Computed values

crystal & space group & system & functional & remark & result & lab value \\
\hline
trigonal Pt$_{2}$Ni$_{3}$Pb$_{4}$ & #156 & external pressure of 3 GPa & DFT (PBEsol) & - & mean density of states in a window of roughly ±0.2 eV centred on E$_{F}$ 0.509 states/eV per atom & - \\
cubic Ba$_{2}$SrScO$_{6}$ & #225 & external pressure of 4 GPa & r²SCAN+rVV10 & - & mean density of states in a window of roughly ±0.2 eV centred on E$_{F}$ 1.474 states/eV per atom & - \\
orthorhombic Hf$_{2}$TaSi$_{2}$Ge & #65 & - & optB88-vdW & - & mean density of states in a window of roughly ±0.2 eV centred on E$_{F}$ 0.479 states/eV per atom & - \\
tetragonal Zr$_{5}$MoSi$_{4}$ & #83 & - & optB88-vdW & - & mean density of states in a window of roughly ±0.2 eV centred on E$_{F}$ 0.493 states/eV per atom & - \\
tetragonal TiPd$_{2}$ & #139 & uniaxial strain ∥ [100]: +3% & r2SCAN meta-GGA & - & mean density of states in a window of roughly ±0.2 eV centred on E$_{F}$ 0.530 states/eV per atom; mean Fermi velocity ⟨v$_{F}$⟩ 3.852 10⁵ m/s; strain energy per atom -4.062 meV/atom; uniaxial stress σ (positive in tension) -1.097 GPa & - \\
tetragonal Ba$_{2}$Cu$_{4}$Sn$_{3}$Bi & #115 & +2% biaxial (100) strain at constant perpendicular cell length & r2SCAN meta-GGA & doubtful & mean density of states in a window of roughly ±0.2 eV centred on E$_{F}$ 0.523 states/eV per atom & - \\
orthorhombic CuO$_{2}$F & #20 & (001) in-plane biaxial strain of -3% & rev-vdW-DF2 & - & mean density of states in a window of roughly ±0.2 eV centred on E$_{F}$ 0.197 states/eV per atom; strain energy per atom 8.717 meV/atom; direction-averaged in-plane stress σ$_{ip}$ (positive for tension) -3.995 GPa & - \\
tetragonal Pb$_{2}$Cd$_{3}$SeTe$_{4}$ & #107 & - & SOGGA11 & - & mean density of states in a window of roughly ±0.2 eV centred on E$_{F}$ 0.153 states/eV per atom & - \\
Co & Fm-3m & -3% uniaxial strain along [001], other dimensions held & PBEsol+SOC & - & mean density of states in a window of roughly ±0.2 eV centred on E$_{F}$ 1.143 states/eV per atom; largest atomic spin magnetic moment 1.576 μB; maximum absolute local orbital moment 0.062 μB & Co (cubic close-packed (fcc), nanocrystalline, Fm-3m): ordered moment 1.8 μB (film, 21.6 nm, for Co, 300 K, SQUID magnetometry) \\
CoMn & P3m1 & +1.2% biaxial strain in the (10-10) plane & r²SCAN-L & - & mean density of states in a window of roughly ±0.2 eV centred on E$_{F}$ 1.137 states/eV per atom; mean Fermi velocity ⟨v$_{F}$⟩ 2.727 10⁵ m/s; near-E$_{F}$ spin polarization -16.72 %; largest atomic spin magnetic moment 1.527 μB & - \\
rhombohedral Y$_{3}$O & #167 & - & r2SCAN meta-GGA & - & mean density of states in a window of roughly ±0.2 eV centred on E$_{F}$ 0.978 states/eV per atom & - \\
BaCu2InSe3S & Cm & -1.5% uniaxial strain along [010] & vdW-DF-C09 & - & mean density of states in a window of roughly ±0.2 eV centred on E$_{F}$ 0.400 states/eV per atom & - \\
orthorhombic TaW$_{2}$Pb & #40 & - & HSE06 hybrid DFT & - & mean density of states in a window of roughly ±0.2 eV centred on E$_{F}$ 0.368 states/eV per atom & - \\
Pb3HgS4 & P4/mmm & - & r²SCAN+rVV10 & - & mean density of states in a window of roughly ±0.2 eV centred on E$_{F}$ 0.062 states/eV per atom & - \\
orthorhombic Ag$_{5}$Cu$_{3}$ & #38 & uniaxial strain ∥ [010]: -1.6% & DFT (PBEsol) & - & mean density of states in a window of roughly ±0.2 eV centred on E$_{F}$ 0.266 states/eV per atom; uniaxial stress σ (positive in tension) -1.653 GPa & - \\
V2CO & P63/mmc & - & r²SCAN+D3(BJ) & - & mean density of states in a window of roughly ±0.2 eV centred on E$_{F}$ 0.546 states/eV per atom & - \\
tetragonal Ti$_{2}$TaIr & #131 & - & SCAN & - & mean density of states in a window of roughly ±0.2 eV centred on E$_{F}$ 0.979 states/eV per atom & - \\
tetragonal VMn$_{2}$Si & #123 & +3% biaxial (001) strain at constant perpendicular cell length & vdW-DF2 & - & mean density of states in a window of roughly ±0.2 eV centred on E$_{F}$ 0.757 states/eV per atom; mean Fermi velocity ⟨v$_{F}$⟩ 2.184 10⁵ m/s; near-E$_{F}$ spin polarization -81.04 %; largest atomic spin magnetic moment 0.675 μB; spin-orbit-induced magnetic anisotropy energy (positive for an easy axis) -0.012 meV/atom; magnetocrystalline anisotropy constant K (K > 0 for an easy axis) -0.157 MJ/m³ & - \\
SrVNiAs2 & I-4m2 & - & DFT (PBEsol) & - & mean density of states in a window of roughly ±0.2 eV centred on E$_{F}$ 0.493 states/eV per atom; near-E$_{F}$ spin polarization 62.93 %; largest atomic spin magnetic moment 1.089 μB & - \\
cubic ZrPdCuIn & #216 & - & HSE06 hybrid DFT & - & mean density of states in a window of roughly ±0.2 eV centred on E$_{F}$ 0.257 states/eV per atom; mean Fermi velocity ⟨v$_{F}$⟩ 6.314 10⁵ m/s & - \\
cubic LuCuO$_{3}$ & #221 & using the LaCuO$_{3}$ cell parameters & TPSS & - & mean density of states in a window of roughly ±0.2 eV centred on E$_{F}$ 0.220 states/eV per atom & - \\
tetragonal FeCoAl$_{2}$ & #123 & - & DFT (PBEsol) & - & mean density of states in a window of roughly ±0.2 eV centred on E$_{F}$ 0.744 states/eV per atom; mean Fermi velocity ⟨v$_{F}$⟩ 2.991 10⁵ m/s; near-E$_{F}$ spin polarization -54.91 %; largest atomic spin magnetic moment 0.477 μB; spin-orbit-induced magnetic anisotropy energy (positive for an easy axis) 0.031 meV/atom; magnetocrystalline anisotropy constant K (K > 0 for an easy axis) 0.442 MJ/m³ & - \\
orthorhombic YIn$_{2}$Ga$_{2}$Sb$_{5}$ & #71 & - & TASK & - & mean density of states in a window of roughly ±0.2 eV centred on E$_{F}$ 0.567 states/eV per atom & - \\
rhombohedral In$_{2}$B$_{2}$P$_{3}$Sb & #160 & - & DFT-LDA & - & mean density of states in a window of roughly ±0.2 eV centred on E$_{F}$ 0.031 states/eV per atom & - \\